We ran GGA-PBEsol on AgAlSiSe<sub>4</sub> (I-4) (under uniaxial strain of +2% in the [001] direction) and found that its V/N is 24 A^3/atom.

We ran DFT-LDA on SeICl (P1) (remark: doubtful: it relaxed to a cell whose proportions differ from the given one's by over 8%) and found that its V/N is 34 A^3/atom.

We ran HSE06 hybrid DFT on AlB<sub>3</sub>P<sub>2</sub>Sb<sub>2</sub> (Cmm2) (at p = 12 GPa) and found that its V/N is 15 A^3/atom.

When RuCu3 (Pmmm) is calculated with DFT-LDA, the V/N is 12 A^3/atom.

We ran DFT-LDA on RuPt (P4/mmm) and found that its V/N is 14 A^3/atom.

When ordered LaTa<sub>1.5</sub>Nb<sub>0.5</sub>Ru<sub>3</sub> (I4mm) is calculated with BEEF-vdW, the V/N is 18 A^3/atom.

We ran AM05 on K<sub>2</sub>PtTe<sub>2</sub> (Immm) and found that its V/N is 33 A^3/atom.

We ran GFN1-xTB (tight binding) on Ga5As4P (Imm2) and found that its V/N is 24 A^3/atom.

We ran HSE06 hybrid DFT on ordered Cd<sub>0.75</sub>Hg<sub>0.25</sub>S<sub>0.25</sub>Te<sub>0.75</sub> (P3m1) and found that its V/N is 33 A^3/atom.

When PbSnO3 (R-3) is calculated with PET-OMAD-S (machine-learned potential) (remark: doubtful: it relaxed to a cell whose proportions differ from the given one's by over 8%), the V/N is 16 A^3/atom. In the lab, PbSnO3 (Fd-3m) shows a volume of 15.39 Å³/atom (diffraction).

We ran r2SCAN meta-GGA on ScTiNi4 (F-43m) and found that its V/N is 13 A^3/atom.

We ran r2SCAN meta-GGA on Ni3Si (Pm-3m) and found that its V/N is 10 A^3/atom.

When TiFeCoGa (F-43m) is calculated with HSE06 hybrid DFT, the V/N is 12 A^3/atom.

We ran SevenNet-0 (machine-learned potential) on AgTlGeF<sub>6</sub> (P312) (biaxial ε<sub>∥</sub> = -1.5%, (0001) plane) and found that its V/N is 19 A^3/atom.

We ran vdW-DF-C09 on rhombohedral PZO (R3c) and found that its V/N is 14 A^3/atom. Experiment gives PbZrO3 (Pbam) a volume of 14.25 Å³/atom (300 K, diffraction).

When ScZnAlO4 (R3m) (-3.6% uniaxial strain along [0001]) is calculated with PET-OMat-S (machine-learned potential), the V/N is 11 A^3/atom.

We ran r2SCAN meta-GGA on Mg<sub>2</sub>Sc<sub>3</sub>AlO<sub>8</sub> (R-3m) and found that its V/N is 11 A^3/atom.

We ran PET-MAD-S 1.6 (machine-learned potential) on ZrAgIn (F-43m) and found that its V/N is 23 A^3/atom.

When Y<sub>2</sub>InGe (Amm2) is calculated with GGA-PBEsol, the V/N is 25 A^3/atom.

We ran r2SCAN meta-GGA on alpha-quartz silicon dioxide and found that its V/N is 13 A^3/atom. Measurements on SiO2 (P3221) find a volume of 12.58 Å³/atom (diffraction).

We ran vdW-DF3-opt1 on ordered Cs<sub>0.5</sub>Rb<sub>0.5</sub>SrBi (P4mm) and found that its V/N is 47 A^3/atom.

We ran WC on LaNiSi<sub>2</sub> (R3m) and found that its V/N is 18 A^3/atom.

When La<sub>4</sub>Sc (R-3m) (at p = 2 GPa) is calculated with PET-MAD-S 1.6 (machine-learned potential), the V/N is 32 A^3/atom.

When Cs<sub>2</sub>SnBrI<sub>3</sub> (Immm) is calculated with PET-OMat-S (machine-learned potential), the V/N is 52 A^3/atom.